DFT results

- zirconium monogermanide (ZrGe) (Cmcm), +3% biaxial strain in the (001) plane, other dimensions held: r²SCAN average nearest-neighbor distance 2.749 Å, minimum first-shell coordination distance d_min of Zr 2.805 Å, longest Zr–X distance (X = first-shell neighbor) 3.121 Å
- NbNi2Al (P4/mmm), on the lattice of NbPd2Al: GGA-PBEsol electronic DOS in a window of about ±0.2 eV centered on the Fermi energy 0.862 states/eV per atom, mean Fermi velocity ⟨vF⟩ 3.564 10⁵ m/s, intraband plasma frequency ωp (isotropic average) 5.369 eV, bare in-plane plasma frequency ωp,ab 5.783 eV, bare c-axis plasma frequency ωp,c 4.428 eV, directionally averaged resistivity–mean free path product 8.129 10⁻¹⁶ Ω m²
- GeAs2Te4 (R-3m), -3.6% uniaxial strain along [1-100], other dimensions held: DFT-LDA frequency of the lowest Γ-point optical mode (negative values denote imaginary frequencies) 14.83 cm⁻¹
- ScNi4Ga (Cmmm): MACE-MPA-0 (machine-learned potential) G_VRH 66.56 GPa, Hill Young's modulus EH 173.5 GPa, ν (Hill average) 0.303, speed of sound (longitudinal, polycrystalline) 5.703 km/s, transverse elastic wave velocity in the polycrystal 3.032 km/s, Debye temperature ΘD from the average sound velocity 425.1 K
- Zn2In3AlO8 (R-3m): GGA-PBEsol orientationally averaged refractive index in the long-wavelength limit 2.110
- Cs2AuH (R-3m): GGA-PBEsol direction-averaged hole mass mh (harmonic mean) 0.535 m0, G_VRH 5.08 GPa, Hill Young's modulus EH 12.87 GPa, single-crystal elastic constant C11 13.97 GPa, single-crystal elastic constant C12 5.01 GPa
- CsLiSO4 (F-43m): r²SCAN total (electronic + ionic) dielectric constant 5.4
- aluminum antimonate (AlSbO4) (P3_121), on the lattice of AlAsO4: HSE theoretical E_gap 4.59 eV
- CdI2-type titanium ditelluride, +4.5% shear strain between [1-100] and [0001]: optB88-vdW theoretical E_gap 0.00 eV [lab value: unstrained TiTe2 (P-3m1): band gap 0 eV (metallic, no gap)]
- Nb2SeS3 (P-3m1): r2SCAN+rVV10 heat of formation -1.19 eV per atom
- Mg2ScSn (P4/mmm): SG4 mean atomic volume 21.3 Å³/atom
- ordered AlP0.25As0.75 (P-4m2): DFT-LDA compression modulus 79 GPa
- anti-CdI2-type Ti2O (P-3m1): N12 mean atomic volume 11.9 Å³/atom
- NbIrCo (P6_3/mmc): GGA-PBEsol electronic DOS in a window of about ±0.2 eV centered on the Fermi energy 0.772 states/eV per atom, G_VRH 127.5 GPa, Hill Young's modulus EH 333.6 GPa, single-crystal elastic constant C11 482.0 GPa, single-crystal elastic constant C12 240.6 GPa, single-crystal elastic constant C13 154.9 GPa
- W2SnSe4STe (Cm): rVV10 heat of formation -0.25 eV per atom
- Hf2ZrMoC4 (Pmmm): GGA-PBEsol frequency of the lowest Γ-point optical mode (negative values denote imaginary frequencies) 123.2 cm⁻¹